Simulation summary

Calculations on TlCaI3 [Cmcm] with derived from HSE06, and from an estimate of Ce³⁺'s light (PBEsol ΔSCF and a learned potential's force constants, scaled to measurement) yield a difference between the band gap and the estimated Ce³⁺ emission energy (E<sub>g</sub> − E<sub>em</sub>) of 0.99 eV.